At the HSE06 level, MgCuP (space group P4/nmm) shows a calculated VBM–CBM gap of 0.7 eV.

At the PET-OMat-S (machine-learned potential) level, TaPt$_2$ (space group Immm, #71) shows a Voigt–Reuss–Hill shear modulus of 108.0 GPa, a Young's modulus E in the Hill approximation of 282.7 GPa, a ΔE relative to I4/mmm of 0.040 meV atom⁻¹, a Poisson's ratio (Hill) of 0.309, a polycrystalline longitudinal sound velocity of 4.455 km/s and an aggregate shear-wave velocity V$_S$ of 2.344 km/s.

According to PET-OMat-S (machine-learned potential), ordered SrPdAuSi$_{1.5}$Ge$_{0.5}$ (space group C2, #5) has an aggregate shear-wave velocity V$_S$ of 2.161 km/s and a Debye temperature from elastic constants of 265.6 K.

At the LDA level, LuInGa$_2$N$_4$ (space group P3m1, #156) shows a conduction-band effective mass of 0.16 m₀.

According to MS2, NaBaLaBr$_6$ (space group P3, #143) (remark: doubtful: it includes the strain energy of another functional's geometry) has a ΔE$_f$ of -2.2 eV atom⁻¹.

At the rVV10 level, C$_2$F$_6$S (space group P2$_1$/m, #11) (external pressure of 4 GPa) shows an average volume per atom of 11 A^3/atom.

At the MS-PBEl level, 1T-manganese diselenide shows a DOS within ~0.2 eV of E$_F$ of 0.232 states/eV per atom, a Fermi-surface average of v$_F$ of 3.971 10⁵ m/s, a spin polarization near the Fermi level of 80.62 % and a largest on-site spin moment of 3.270 μ_B. In the lab, MnSe2 (cubic, Pa-3) shows an ordered moment of 5 μB (for Mn, 4.2 K).

According to SevenNet-0+D3(BJ) (machine-learned potential), BaS2O6 (space group R3) has an elastic constant C$_{44}$ of 4.09 GPa and a Poisson's ratio (Hill) of 0.329.

According to PET-OMAD-S (machine-learned potential), YIn$_3$GaN$_5$ (space group R3m, #160) has a ΔE$_f$ of -0.4 eV atom⁻¹.

At the r2SCAN level, TiSi$_3$Ge$_4$ (space group Pm, #6) shows a DOS within ~0.2 eV of E$_F$ of 0.280 states/eV per atom.

According to PBEsol, YK2BiSeS3 (space group Pm) has a Debye temperature from elastic constants of 270.4 K.

According to HSE06, ordered In$_{0.75}$Al$_{0.25}$Sb$_{0.5}$As$_{0.5}$ (space group C2, #5) has a unit-cell parameter a of 13.83 Å, a cell length b of 6.230 Å, a c-axis length of 6.223 Å, a crystallographic density D$_x$ of 5.283 g/cm^3, a mean nearest-neighbor separation of 2.596 Å and an angle between the a and c axes of the conventional cell of 116.3 °.

According to rSCAN, WMoRh2 (space group Pmm2) (remark: doubtful: it includes the strain energy of another functional's geometry) has a ΔE$_f$ of -0.2 eV atom⁻¹.

According to r2SCAN, 27R-carborundum (uniaxial strain ε = -1% along [0001]) (remark: without LO-TO splitting) has a highest Γ-point phonon frequency of 979 cm-1. In experiments on unstrained SiC (3-layer polytype, F-43m), the highest zone-centre phonon is 795 cm⁻¹ (Raman).

At the PBEsol level, La2IrCuC (space group P4/mmm) (remark: without LO-TO splitting) shows a highest Γ-point phonon frequency of 841 cm-1.

At the LDA level, LaZnAs (space group P3m1, #156) shows an average volume per atom of 21 A^3/atom.

According to PET-MAD-S 1.6 (machine-learned potential), Y3Sc2Al2N7 (space group R-3m) has an average volume per atom of 12 A^3/atom.

According to SOGGA11, Na$_2$SrSiO$_4$ (space group I$\bar{4}$2m, #121) (remark: doubtful: it relaxed to a cell whose proportions differ from the given one's by over 8%) has a directional harmonic mean hole mass ⟨1/m$_h$*⟩⁻¹ of 5.095 m₀, a Voigt–Reuss–Hill shear modulus of 18.99 GPa, a Young's modulus E in the Hill approximation of 50.18 GPa, an elastic constant C$_{11}$ of 97.12 GPa and an elastic constant C$_{12}$ of -6.74 GPa.

According to PBEsol, NaAgPtH6 (space group P312) has a directional harmonic mean hole mass ⟨1/m$_h$*⟩⁻¹ of 0.558 m₀, a Voigt–Reuss–Hill shear modulus of 8.36 GPa, a Young's modulus E in the Hill approximation of 23.07 GPa, an elastic constant C$_{11}$ of 86.29 GPa and an elastic constant C$_{12}$ of 53.57 GPa.

According to PBEsol, MoAl$_2$ (space group P2/m, #10) (keeping the TiAl$_2$ lattice) has a DOS within ~0.2 eV of E$_F$ of 0.748 states/eV per atom, a Drude ħω_p (rms average over x, y and z) of 4.273 eV and a (ρλ)_avg over directions of 11.49 10⁻¹⁶ Ω m².

According to MACE-MPA-0 (machine-learned potential), Na$_2$TlPS$_4$ (space group I$\bar{4}$2m, #121) has an elastic constant C$_{11}$ of 44.62 GPa, an elastic constant C$_{12}$ of 14.53 GPa, an elastic constant C$_{13}$ of 15.80 GPa, an elastic constant C$_{33}$ of 32.71 GPa and an elastic constant C$_{44}$ of 7.65 GPa.

At the LDA level, ordered Hf$_{0.5}$Ti$_{0.5}$NiSi$_4$ (space group P2/m, #10) shows an average volume per atom of 15 A^3/atom.

At the SevenNet-0 (machine-learned potential) level, InSn$_3$C$_3$N (space group Pm, #6) (remark: without LO-TO splitting) shows a highest Γ-point phonon frequency of 677 cm-1.

According to PBEsol, PrCo2B2 (space group I4/mmm) has an average volume per atom of 12 A^3/atom.

At the HSE06 level, CaIn2SnO6 (space group R3) (at 12 GPa) shows a lowest optical-branch frequency at the BZ center (negative for an imaginary mode) of 144.7 cm-1.

According to LMBJ, Ca$_2$ZnO$_3$ (space group Cc, #9) has a conduction-band effective mass of 0.55 m₀.

According to r2SCAN, L12 PtPd$_3$ (ε$_{biax}$ = -3% in the (001) plane) has a DOS within ~0.2 eV of E$_F$ of 1.701 states/eV per atom, a strain energy per atom of 15.90 meV atom⁻¹ and a half-trace of the in-plane stress tensor (compression negative) of -6.268 GPa.

According to TPSS, CuAl$_2$Se$_3$Br (space group Cm, #8) has a calculated minimum direct energy gap of 1.427 eV.

According to MACE-MPA-0 (machine-learned potential), MgPdGa (space group I4mm) has a lowest optical-branch frequency at the BZ center (negative for an imaginary mode) of 130.4 cm-1.

According to r2SCAN, V2MoRu (space group P4/mmm) has a DOS within ~0.2 eV of E$_F$ of 0.450 states/eV per atom and a Fermi-surface average of v$_F$ of 4.738 10⁵ m/s.

At the HSE06 level, SrCo$_2$Al$_3$ (space group P6/mmm, #191) shows an average volume per atom of 17 A^3/atom.

According to r2SCAN+D3(BJ), ZrPt$_2$S$_2$Se$_4$ (space group P3m1, #156) has a ΔE$_f$ of -0.9 eV atom⁻¹.